Calculated properties

## ordered Mg0.25Zn0.75O (space group Cc), -3% biaxial strain in the (001) plane
DFT-PBEsol results
cell volume per atom: 11.5 A^3/atom

## ordered Mg0.25Cd0.25Zn0.5O (space group Pm)
DFT-PBE results
cell volume per atom: 13.4 A^3/atom

## Ti2WHf2N5 (space group Imm2)
DFT-r2SCAN results
cell volume per atom: 10.5 A^3/atom

## TiPtRu3Si5 (space group P4mm)
DFT-PBE results
cell volume per atom: 13.5 A^3/atom

## WAl2 (space group Fm-3m)
DFT-PBE results
cell volume per atom: 19.0 A^3/atom

## ordered In0.4Al0.6As (space group R3m), -4.5% biaxial strain in the (0001) plane
PET-OMat-S+D3(BJ) (machine-learned potential) results
cell volume per atom: 23.4 A^3/atom

## NbAlO4 (space group P-4m2)
CHGNet 0.3.0+D3(BJ) (machine-learned potential) results
cell volume per atom: 10.0 A^3/atom

## cubic antiperovskite MgCNi3
CHGNet 0.3.0 (machine-learned potential) results
cell volume per atom: 10.9 A^3/atom

## ordered Hf0.2Zr0.8O2 (space group R-3m), at 20 GPa
DFT-PBEsol results
cell volume per atom: 10.1 A^3/atom

## TaO2F (space group P4_2/mmc), -2.4% biaxial strain in the (100) plane
DFT (LDA) results
cell volume per atom: 13.9 A^3/atom

## cubic ZnS, -2% biaxial strain in the (111) plane
WC results
cell volume per atom: 19.2 A^3/atom
lab value: unstrained ZnS (F-43m): volume = 19.78 Å³/atom (diffraction)

## ordered PbS0.5Se0.5 (space group P4/nmm), at 1.5 GPa
rVV10 results
cell volume per atom: 28.2 A^3/atom

## Zn2Hg2S2TeSe (space group Pm), -1% biaxial strain in the (001) plane
DFT-PBE results
cell volume per atom: 26.4 A^3/atom

## ordered NbW0.5Mo0.5Se4 (space group Pmm2), -0.5% biaxial strain in the (010) plane
r2SCAN+D3(BJ) results
cell volume per atom: 21.0 A^3/atom

## BeCdSSe (space group P3m1)
DFT-PBE results
cell volume per atom: 21.5 A^3/atom

## rutile WO2 (space group P4_2/mnm), -2.4% biaxial strain in the (001) plane
DFT-PBEsol results
cell volume per atom: 10.7 A^3/atom
lab value: unstrained WO2 (P21/c): volume = 11.09 Å³/atom (diffraction)

## ZrTiSn2 (space group Pmn21), -0.75% biaxial strain in the (010) plane
DFT-PBEsol results
cell volume per atom: 20.9 A^3/atom

## NiRuSi2 (space group P4/mmm)
PET-OMat-S (machine-learned potential) results
cell volume per atom: 12.0 A^3/atom

## MnAgRbF6 (space group Imma)
PBE+U results
cell volume per atom: 16.7 A^3/atom

## SnMnO3 (space group R3c), at 2.5 GPa
DFT-PBEsol results
cell volume per atom: 11.6 A^3/atom
lab value: SnMnO3 (R-3) at ambient pressure: volume = 12.02 Å³/atom (diffraction)

## AlTlAs2 (space group P4/mmm), at 4.5 GPa
revPBE results
cell volume per atom: 21.7 A^3/atom

## fcc Mo
PBE+SOC results
cell volume per atom: 16.1 A^3/atom
lab value: Mo (Im-3m): volume = 15.59 Å³/atom (diffraction)

## NiPtCo6Fe6 (space group P4mm), +1% biaxial strain in the (100) plane
EAM (force field) results
cell volume per atom: 11.5 A^3/atom

## FeB-type NiY, +0.75% biaxial strain in the (100) plane
DFT-PBEsol results
cell volume per atom: 19.4 A^3/atom
lab value: unstrained NiY (Pnma): volume = 20.34 Å³/atom (diffraction)

## SbBN2 (space group R32), at 12 GPa
rev-vdW-DF2 results
cell volume per atom: 12.8 A^3/atom

## Ni6PtIrSi8 (space group Pm)
PET-OMat-S (machine-learned potential) results
cell volume per atom: 12.9 A^3/atom

## SnNa4O3 (space group Cc)
MACE-MPA-0+D3(BJ) (machine-learned potential) results
cell volume per atom: 16.4 A^3/atom

## Ru2NbMo (space group P4/mmm)
PET-MAD-S 1.6 (machine-learned potential) results
cell volume per atom: 15.2 A^3/atom

## ScTe (space group Fm-3m)
PET-OMAD-S (machine-learned potential) results
cell volume per atom: 24.3 A^3/atom
lab value: ScTe (P63/mmc): volume = 24.71 Å³/atom (293 K, diffraction)

## rhombohedral MoS2
GFN1-xTB (tight binding) results
remark: doubtful: it relaxed to a cell whose proportions differ from the given one's by over 8%
cell volume per atom: 17.8 A^3/atom
lab value: volume = 17.68 Å³/atom (diffraction)

## FeIrMn6N2 (space group Fm-3m), -2.4% biaxial strain in the (001) plane
DFT-PBE results
cell volume per atom: 10.1 A^3/atom

## Ni3Pt3Fe2 (space group P4mm), +2% biaxial strain in the (001) plane
DFT-PBEsol results
cell volume per atom: 12.7 A^3/atom